Task: estimate the SevenNet-l3i5 (machine-learned potential) result for MgCd2ZnO4 (P3m1, #156) (+1.2% biaxial strain in the (10-10) plane).
Answer: volume per atom 14.8 A^3/atom

Task: estimate the DFT (PBE) result for alpha-tungsten.
Answer: electronic density of states near the Fermi level (within about 0.2 eV) 0.459 states/eV per atom and average vF 8.012 10⁵ m/s

Q: What does MACE-MPA-0 (machine-learned potential) give for lautite (CuAsS) (+1.5% biaxial strain in the (001) plane)?
A: The volume per atom is 20.3 A^3/atom.
Measurements on unstrained CuAsS (Pnma) find a volume of 19.35 Å³/atom (298 K, diffraction).

Q: What does GFN1-xTB (tight binding) give for SiGe (Pmma)?
A: The volume per atom is 23.1 A^3/atom.

Q: What does revPBE give for germanium monosulfide (P6_3mc, #186) (remark: doubtful: it includes the strain energy of another functional's geometry)?
A: The total-energy difference E − E_Cmcm is 79.76 meV atom⁻¹.

Task: estimate the PBE0@PBE result for ZnSiS3 (Cc, #9) (+3% uniaxial strain along [001]).
Answer: computed band gap 4.26 eV

Task: estimate the r2SCAN+D3(BJ) result for SnSi4C5 (P3m1, #156).
Answer: directionally averaged hole effective mass (harmonic mean) 0.603 mₑ

Q: What does DFT (PBEsol) give for Li2TaNbO6 (R-3) (+2% uniaxial strain along [11-20])?
A: The total energy per atom referenced to zero strain is 2.662 meV atom⁻¹ and the uniaxial tensile stress (negative in compression) is 4.353 GPa.

Q: What does HSE06@PBE give for BaBiS2F (P4/nmm, #129) (on the lattice of SrBiS2F)?
A: The computed band gap is 1.15 eV.

Task: estimate the PET-OMat-S (machine-learned potential) result for 2H-silicon carbide (at 12 GPa, started as wurtzite).
Answer: volume per atom 10.0 A^3/atom
In experiments on SiC (P63mc) at ambient pressure, the volume is 10.34 Å³/atom (diffraction).

Task: estimate the MACE-MPA-0 (machine-learned potential) result for Pt2PdNiSi4 (Pm) (+2.4% biaxial strain in the (100) plane).
Answer: total energy per atom referenced to zero strain 12.90 meV atom⁻¹ and half-trace of the in-plane stress tensor (compression negative) 5.742 GPa

Task: estimate the PBE0 result for TaNbAs2 (Imm2, #44) (+2.4% biaxial strain in the (100) plane).
Answer: computed band gap 0.00 eV